{"formula": "Sc2InGaN4", "sg": "Ima2", "xc": "HSE06", "formation enthalpy [eV atom⁻¹]": -0.98}
{"formula": "Nb8Mn", "sg": "I4/mmm", "xc": "PBEsol+DMFT", "max. long-lived d moment (PM state) [μ_B]": 0.516, "largest instantaneous d-electron local moment [μ_B]": 2.064, "quasiparticle mass enhancement 1/Z": 1.194}
{"formula": "Ge3NbO8", "sg": "Cmmm, No. 65", "xc": "LDA", "formation enthalpy [eV atom⁻¹]": -1.79}
{"formula": "Al6NiIrTi4", "sg": "Imm2, No. 44", "xc": "OFR2", "remark": "doubtful: it includes the strain energy of another functional's geometry", "formation enthalpy [eV atom⁻¹]": -0.53}
{"formula": "PdNbNO", "sg": "P4/nmm, No. 129", "xc": "BEEF-vdW", "formation enthalpy [eV atom⁻¹]": -0.35}
{"formula": "lanthanum monogermanide", "sg": "Cmcm, No. 63", "xc": "LDA", "cell volume per atom [Å^3/atom]": 25.3}
{"formula": "MnFeZrGe2", "sg": "I-4m2", "case": "+1% biaxial strain in the (110) plane", "xc": "PBEsol", "strain perpendicular to the (110) plane [%]": -0.716}
{"formula": "C6H8N8O8", "sg": "C2/m, No. 12", "case": "external pressure of 4.5 GPa", "xc": "HSE06+D3", "computed bandgap [eV]": 1.48}
{"formula": "NbTiMoO6", "sg": "P3m1", "xc": "rVV10", "cell volume per atom [Å^3/atom]": 11.9}
{"formula": "CCl2F3I", "sg": "Cmce, No. 64", "case": "uniaxially strained by +1.2% along [001]", "xc": "r²SCAN+D3(BJ)", "distance from fluorine to the furthest atom in its first coordination sphere [angstrom]": 1.316, "mean strain normal to the load axis [%]": -0.337}
{"formula": "V3SSe5", "sg": "Cm, No. 8", "case": "lattice parameters set to Mo3SSe5 values", "xc": "r²SCAN+D3(BJ)", "total magnetic moment per atom [μ_B/atom]": 0.33}
{"formula": "ordered Mg0.4Hg0.6S0.2Se0.8", "sg": "R3m, No. 160", "xc": "MACE-MPA-0 (machine-learned potential)", "formation enthalpy [eV atom⁻¹]": -0.63}
{"formula": "CaBiSbB2O7", "sg": "R3", "xc": "r2SCAN", "cell volume per atom [Å^3/atom]": 12.6}
{"formula": "Sn2PbBaO6", "sg": "Pmm2, No. 25", "case": "(010)-plane biaxial strain: -4.5%", "xc": "r2SCAN", "remark": "doubtful", "mh* (harmonic average over directions) [m_e]": 0.937, "total energy per atom referenced to zero strain [meV atom⁻¹]": 67.18}
{"formula": "MoV2CrN4", "sg": "P-3m1, No. 164", "case": "(0001)-plane biaxial strain: +1%", "xc": "PBEsol", "DOS within ~0.2 eV of EF [states/eV per atom]": 0.387, "total energy per atom referenced to zero strain [meV atom⁻¹]": 3.877, "average in-plane stress (σxx + σyy)/2 (tensile > 0) [GPa]": 7.356}
{"formula": "C4O2Se4", "sg": "P2_1/c, No. 14", "xc": "LDA", "computed minimum direct band gap [eV]": 2.310}
{"formula": "NiTi4Hf2Sb", "sg": "Pm, No. 6", "case": "(100)-plane biaxial strain: -0.8%", "xc": "HSE06", "DOS within ~0.2 eV of EF [states/eV per atom]": 0.625, "total energy per atom referenced to zero strain [meV atom⁻¹]": 1.673, "average in-plane stress (σxx + σyy)/2 (tensile > 0) [GPa]": -2.000}
{"formula": "ZrSrSb", "sg": "I4/mmm, No. 139", "xc": "v2-sregTM", "computed bandgap [eV]": 0.00}
{"formula": "Cu3WTi4", "sg": "P4/mmm, No. 123", "case": "(100)-plane biaxial strain: -4.5%", "xc": "PBEsol+DMFT", "max. long-lived d moment (PM state) [μ_B]": 0.518, "largest instantaneous d-electron local moment [μ_B]": 1.741, "quasiparticle mass enhancement 1/Z": 1.320}
{"formula": "ζ′-SnAu5", "case": "(11-20)-plane biaxial strain: -3%", "xc": "r2SCAN", "strain perpendicular to the (11-20) plane [%]": 5.518}
{"formula": "ZrZnCu2Se4", "sg": "I-42m, No. 121", "xc": "SCAN+rVV10", "remark": "doubtful: it includes the strain energy of another functional's geometry", "formation enthalpy [eV atom⁻¹]": -0.70}
{"formula": "Ga3Te2Se2", "sg": "C2/m, No. 12", "xc": "PET-OMat-S (machine-learned potential)", "G_VRH [GPa]": 11.62, "aggregate Young's modulus Y (VRH) [GPa]": 31.10, "Poisson's ratio (Hill)": 0.338, "longitudinal wave speed cL in a polycrystal [km/s]": 2.830, "transverse sound velocity vt of the polycrystalline aggregate [km/s]": 1.399, "elastic Debye temperature θD [K]": 160.2}
{"formula": "ordered LiSn1.5Si0.5Te3", "sg": "C2/m, No. 12", "xc": "r2SCAN", "⟨dNN⟩ (Si site, 6-fold coordination) [angstrom]": 2.909}
{"formula": "ZrCo5", "sg": "P6/mmm", "xc": "r2SCAN", "formation enthalpy [eV atom⁻¹]": -0.11}
{"formula": "CrMnNb4B4", "sg": "P4/m, No. 83", "xc": "OFR2", "cell volume per atom [Å^3/atom]": 11.2}
{"formula": "GaNi7As2", "sg": "I4/mmm, No. 139", "xc": "MS-B86bl", "DOS within ~0.2 eV of EF [states/eV per atom]": 0.428}
{"formula": "SnZnCl6", "sg": "R-3, No. 148", "xc": "r2SCAN", "cell volume per atom [Å^3/atom]": 23.1}
{"formula": "Bi2Sr2O2Se3", "sg": "C2/m, No. 12", "case": "external pressure of 2 GPa", "lab value": "Bi2Sr2O2Se3 (P21/c) at ambient pressure: volume = 24.33 Å³/atom (295 K, diffraction)", "xc": "PET-OMAD-S (machine-learned potential)", "cell volume per atom [Å^3/atom]": 22.9}
{"formula": "TiAg3F7", "sg": "R3m, No. 160", "xc": "HSE06", "remark": "doubtful", "mh* (harmonic average over directions) [m_e]": 3.339}
{"formula": "Al3Ni3Co2", "sg": "Amm2, No. 38", "case": "external pressure of 5 GPa", "xc": "BEEF-vdW", "cell volume per atom [Å^3/atom]": 11.4}
{"formula": "B5AlP5As", "sg": "P3m1", "xc": "HSE06", "computed minimum direct band gap [eV]": 2.006}
{"formula": "Al4ZnAs4Te", "sg": "R3m, No. 160", "xc": "HSE06", "computed bandgap [eV]": 1.86}